Simulation summary

[DFT-PBEsol] FeCo4 (space group C2/m), +3% uniaxial strain along [100], other dimensions held: average nearest-neighbor distance ⟨d_NN⟩ = 2.440 Å, minimum first-shell coordination distance d_min of Fe = 2.468 Å, longest center-to-vertex distance in the Fe coordination polyhedron = 2.536 Å
[optB88-vdW] ordered Sc0.5In0.5N (space group R-3m), +1.5% uniaxial strain along [0001]: reciprocal of the direction-averaged inverse hole effective mass = 0.436 m_0
[GFN1-xTB (tight binding)] TiMo2SnS8 (space group C2/m) (remark: doubtful: it relaxed to a cell whose proportions differ from the given one's by over 8%): mean atomic volume = 19.4 Å^3/atom
[PBE+D3(BJ)] ZnSiN2 (space group R3m): mean atomic volume = 10.5 Å^3/atom
[DFT-PBEsol] defect chalcopyrite cadmium selenogallate, +3% biaxial strain in the (001) plane: mean atomic volume = 25.8 Å^3/atom [expt.: unstrained CdGa2Se4 (I-4): volume 25.28 Å³/atom (diffraction)]
[DFT-PBE] Hf2Ni2Sn (space group P4/mbm), +1% uniaxial strain along [001]: average strain perpendicular to the loading direction = -0.340 %
[GLLB-SC] YGe2SbTe5 (space group P3m1), at 1 GPa: electron effective mass = 0.27 m_0
[AM05] MgCd2ZnO4 (space group P3m1): electron effective mass = 0.11 m_0
[DFT-PBE] hexagonal Mg2Ni: electronic density of states near the Fermi level (within about 0.4 eV) = 0.496 states/eV per atom
[DFT-PBEsol] ordered Si0.5Ge0.5 (space group P3m1), -0.75% uniaxial strain along [0001]: cell length a = 3.918 Å, c = 19.23 Å, mass density = 3.924 g/cc, average nearest-neighbor distance ⟨d_NN⟩ = 2.387 Å, minimum first-shell coordination distance d_min of Si = 2.357 Å, longest center-to-vertex distance in the Si coordination polyhedron = 2.405 Å
[DFT-PBE] ScLaBiFeO6 (space group R3) (remark: doubtful): electron effective mass = 2.94 m_0
[PBE+U] EuMn6Ge5Si (space group Cmcm): enthalpy of formation = -0.22 eV atom⁻¹
[DFT-PBE] Cs3NbO8 (space group I-42m): mean atomic volume = 20.1 Å^3/atom
[SCAN] ordered Ge0.25Sn0.375Si0.375 (space group R3m): calculated bandgap energy = 0.00 eV
[DFT-PBEsol] K2LaScTe4 (space group C2/m): reciprocal of the direction-averaged inverse hole effective mass = 0.358 m_0, G_VRH = 17.35 GPa, E_Hill = 43.50 GPa, ν_H = 0.254, polycrystalline P-wave velocity = 3.363 km/s
[DFT-r2SCAN] Ru2CoNiSi8 (space group Cm): cell length a = 12.48 Å, lattice constant b = 3.746 Å, c = 6.974 Å, mass density = 5.564 g/cc, average nearest-neighbor distance ⟨d_NN⟩ = 2.305 Å, β angle of the conventional unit cell = 94.92 °
[DFT-PBE] MoSiC2 (space group R3m), -1.2% biaxial strain in the (10-10) plane: c = 16.57 Å, mass density = 5.319 g/cc, average nearest-neighbor distance ⟨d_NN⟩ = 1.924 Å, minimum first-shell coordination distance d_min of C = 1.871 Å, longest center-to-vertex distance in the C coordination polyhedron = 2.019 Å, ε_zz (z normal to the (10-10) plane) = 0.914 %
[DFT-PBEsol] PbSnOF2 (space group Pmmn): enthalpy of formation = -1.89 eV atom⁻¹
[optB88-vdW] MgCuW2O8 (space group P2): magnetization M = 0.08 μ_B/atom
[DFT-PBEsol] Cu3Au-type Pt3Pb: mass density = 19.54 g/cc, average nearest-neighbor distance ⟨d_NN⟩ = 2.877 Å, cell length a = 4.068 Å, Pb-site bond length averaged over the 12 nearest neighbours = 2.877 Å [expt.: a = 4.058 Å (diffraction)]
[PET-MAD-S 1.6 (machine-learned potential)] tetragonal lead(II) titanate (remark: doubtful: it relaxed to a cell whose proportions differ from the given one's by over 8%): mean atomic volume = 13.1 Å^3/atom [expt.: volume 12.68 Å³/atom (298 K, diffraction)]
[DFT-r2SCAN] ordered CdSe0.25Te0.75 (space group Pmm2): longest center-to-vertex distance in the Te coordination polyhedron = 2.847 Å
[MACE-MPA-0 (machine-learned potential)] ZrCrN2 (space group P-3m1) (remark: not the ground state): G_VRH = 98.23 GPa, E_Hill = 251.1 GPa, elastic modulus C11 = 291.6 GPa, elastic modulus C12 = 61.19 GPa, elastic modulus C13 = 155.2 GPa, elastic modulus C33 = 495.7 GPa
[DFT-PBEsol] ordered GeS0.5Se0.5, 2D sheet (remark: doubtful): electron effective mass = 0.30 m_0